{"formula": "CoPt", "sg": "Pnma", "xc": "GGA-PBEsol", "longitudinal speed of sound in a polycrystal [km/s]": 4.800, "transverse speed of sound in a polycrystal [km/s]": 2.372, "elastic Debye temperature [K]": 337.4}
{"formula": "rhombohedral BaLa2Co", "sg": "R-3m", "xc": "vdW-DF-cx", "density of states within about 0.2 eV of the Fermi level [states/eV per atom]": 0.916, "mean Fermi velocity [10⁵ m/s]": 3.187}
{"formula": "tetragonal Ti5Pb4", "sg": "I4/mmm", "case": "in the unit cell of Ti5In4", "xc": "GGA-PBEsol", "density of states within about 0.2 eV of the Fermi level [states/eV per atom]": 0.940, "spin polarisation near the Fermi level [%]": -4.67, "largest spin moment on one atom [μB]": 0.289}
{"formula": "rhombohedral Ga4BAs4Sb", "sg": "R3m", "xc": "vdW-DF2", "remark": "doubtful: it includes the strain energy of another functional's geometry", "energy of formation [eV per atom]": 0.03}
{"formula": "Ca5Te4Se", "sg": "C2/m", "xc": "r²SCAN", "remark": "doubtful", "mean electron mass [electron masses]": 0.37}
{"formula": "Fe2CoAl2Ga2", "sg": "Fmmm", "case": "-4.5% biaxial strain in the (001) plane", "xc": "GGA-PBEsol", "volume [Å³ per atom]": 12.1}
{"formula": "tetragonal ordered W0.5Mo0.5Ni", "sg": "P4/mmm", "xc": "GGA-PBEsol", "elastic constant C33 [GPa]": 354.2, "elastic constant C44 [GPa]": 163.4, "Poisson's ratio (Hill average)": 0.326, "longitudinal speed of sound in a polycrystal [km/s]": 5.684, "transverse speed of sound in a polycrystal [km/s]": 2.889, "elastic Debye temperature [K]": 411.4}
{"formula": "orthorhombic C3H20N4O10", "sg": "Fmm2", "case": "pressure: 4 GPa", "xc": "PET-OMat-S+D3(BJ) (machine-learned potential)", "lowest optical phonon at the zone centre (negative if imaginary) [cm⁻¹]": -97.30}
{"formula": "monoclinic GaBAl3O8", "sg": "Cm", "xc": "LDA", "remark": "doubtful: it includes the strain energy of another functional's geometry", "energy of formation [eV per atom]": -2.85}
{"formula": "tetragonal NbMoCr2N2", "sg": "P4mm", "case": "biaxially strained by -0.5% in the (001) plane", "xc": "r²SCAN", "strain normal to the (001) plane [%]": 0.273}
{"formula": "WMn2", "sg": "Fd-3m", "xc": "MS2", "density of states within about 0.2 eV of the Fermi level [states/eV per atom]": 1.109}
{"formula": "rhombohedral ZnCN2 (zinc carbodiimide)", "sg": "R-3m", "case": "+1% axial strain in the [1-100] direction", "xc": "HSE", "theoretical smallest direct gap [eV]": 4.743}
{"formula": "orthorhombic Ca2Zn6SiGe", "sg": "Amm2", "xc": "r2SCAN-L", "density of states within about 0.2 eV of the Fermi level [states/eV per atom]": 0.265}
{"formula": "tetragonal Ta2W2Ru", "sg": "I4/mmm", "xc": "vdW-DF3-opt2", "volume [Å³ per atom]": 16.1}
{"formula": "trigonal Ba3SrTa2O9", "sg": "P-3m1", "xc": "HSE", "theoretical band gap [eV]": 5.01}
{"formula": "orthorhombic TaAl2O4", "sg": "Imma", "case": "in the unit cell of TaGa2O4", "xc": "r²SCAN", "mean distance to the nearest neighbour [Å]": 1.830, "mean distance from the Al site to its first shell of neighbours [Å]": 2.157}
{"formula": "monoclinic In3BAs4", "sg": "Cm", "xc": "HSE", "theoretical band gap [eV]": 0.23}
{"formula": "rhombohedral CoNiGe2Si2", "sg": "R3m", "case": "(0001)-plane biaxial strain: +3%, cell clamped out of plane", "xc": "r²SCAN", "density of states within about 0.2 eV of the Fermi level [states/eV per atom]": 0.230, "mean in-plane stress, positive in tension [GPa]": 9.153}
{"formula": "monoclinic Sr2CaCoS6", "sg": "P2_1/c", "xc": "r²SCAN", "net moment [μB per atom]": 0.10}
{"formula": "Ag8In2SnPbSb4", "sg": "Cmmm", "xc": "SG4", "volume [Å³ per atom]": 22.3}
{"formula": "orthorhombic ScHfNO2", "sg": "I2_12_12_1", "xc": "HSE", "energy of formation [eV per atom]": -2.92}
{"formula": "C11b Ti2Pd", "xc": "GGA-PBEsol", "volume [Å³ per atom]": 15.6, "experimental value": "volume 16.00 Å³/atom (diffraction)"}
{"formula": "cubic VF3 (vanadium trifluoride)", "sg": "Pm-3m", "case": "parallel spins", "xc": "r²SCAN", "volume [Å³ per atom]": 14.2, "experimental value": "VF3 (R-3c): volume 12.95 Å³/atom (diffraction)"}
{"formula": "tetragonal TiAgSi2", "sg": "P4/nmm", "case": "in the unit cell of HfAgSi2", "xc": "GGA-PBEsol", "theoretical band gap [eV]": 0.00}